1. Ba₂CeAg₂S₅ (No. 12): HSE06 calculated bandgap 1.4 eV
2. orthorhombic perovskite barium zirconium sulfide: r2SCAN+rVV10 ΔHf -2.2 eV/atom
3. Ta₃S₂ (No. 39): r2SCAN average volume per atom 18 Å³ per atom [experiment: volume = 18.05 Å³/atom (diffraction)]
4. HoAgPb (No. 186): r2SCAN ΔHf -0.5 eV/atom
5. Ba3Sb2O3 (R-3): r2SCAN magnetization M 0.0 μ_B/atom
6. Bi₂MoO₆ (No. 41), element: O, temperature: 1200, vacancies: 2: PET-MAD, by classical dynamics (remark: an upper limit) log₁₀ Dtr of O (or upper bound) at 1200 K for a vacancy fraction of 2% on its sublattice (universal-potential MD) -6.02 cm²/s, base-10 logarithm of the oxygen ion conductivity (or its upper limit) at 1200 K with 2% vacancies on the oxygen sublattice from molecular dynamics using a universal machine-learning potential -0.35 S/cm
7. Pd₃ThTe₄ (No. 223), (310) face: r2SCAN+rVV10 work function φ 4.7 eV
8. kyawthuite (BiSbO4) (C2/c): r2SCAN+D4 minimum VB1–VB2 splitting over states near the VBM 0.02 eV, effective hole mass mh* along the direction of smallest mass 1.60 m_e, hole effective mass in the heaviest direction 7.00 m_e, splitting between the top two valence bands at the VBM 0.24 eV